First-principles data

gold vanadium selenide Au3VSe4 (#215), (110) biaxial strain, ε = -0.75%; r²SCAN (remark: without LO-TO splitting); highest zone-center phonon 285 cm⁻¹
Hg2GeTe4 (#82); r²SCAN (remark: without LO-TO splitting); highest zone-center phonon 229 cm⁻¹
intermetallic RuCu4Al5 (#123); GGA-PBEsol (remark: without LO-TO splitting); highest zone-center phonon 409 cm⁻¹
VWSi2C4 (#156); r²SCAN (remark: without LO-TO splitting); highest zone-center phonon 801 cm⁻¹
BAl3N2As2 (P3m1); GGA-PBEsol (remark: without LO-TO splitting); highest zone-center phonon 753 cm⁻¹
Hf2N2Se (#194), (0001) biaxial strain, ε = +0.75%; r²SCAN (remark: without LO-TO splitting); highest zone-center phonon 651 cm⁻¹
barium strontium gallium silicide Ba3SrGa4Si4 (#187), -0.75% axial strain in the [0001] direction; PET-MAD-S 1.6 (machine-learned potential) (remark: without LO-TO splitting); highest zone-center phonon 353 cm⁻¹
potassium zinc antimonide K4ZnSb2 (#166), (10-10) biaxial strain, ε = -2%; HSE (remark: without LO-TO splitting); highest zone-center phonon 287 cm⁻¹
Pb4S3Se (R3m); PET-OMAD-S (machine-learned potential) (remark: without LO-TO splitting); highest zone-center phonon 227 cm⁻¹
intermetallic PtNi5 (#187), +1.5% biaxial strain in (0001), no Poisson relaxation; GGA-PBEsol (remark: without LO-TO splitting); highest zone-center phonon 279 cm⁻¹
famatinite Cu3SbS4, +1% axial strain in the [100] direction; SevenNet-l3i5 (machine-learned potential) (remark: without LO-TO splitting); highest zone-center phonon 305 cm⁻¹; vs expt.: Cu3SbS4 (I-42m): highest zone-centre phonon 340 cm⁻¹ (nanostructure, micro-Raman)
intermetallic Ti2TaW5 (#12), (001) biaxial strain, ε = +4.5%; EAM (force field) (remark: without LO-TO splitting); highest zone-center phonon 285 cm⁻¹
V2ZnN (P63/mmc); MACE-MPA-0 (machine-learned potential) (remark: without LO-TO splitting); highest zone-center phonon 495 cm⁻¹
NbCoSi (P4/nmm); MACE-MPA-0 (machine-learned potential) (remark: without LO-TO splitting); highest zone-center phonon 352 cm⁻¹
intermetallic Nb2Pd3 (#71), +1.5% axial strain in the [010] direction; GGA-PBEsol (remark: without LO-TO splitting); highest zone-center phonon 209 cm⁻¹
intermetallic TiPd (#129); r²SCAN (remark: without LO-TO splitting); highest zone-center phonon 271 cm⁻¹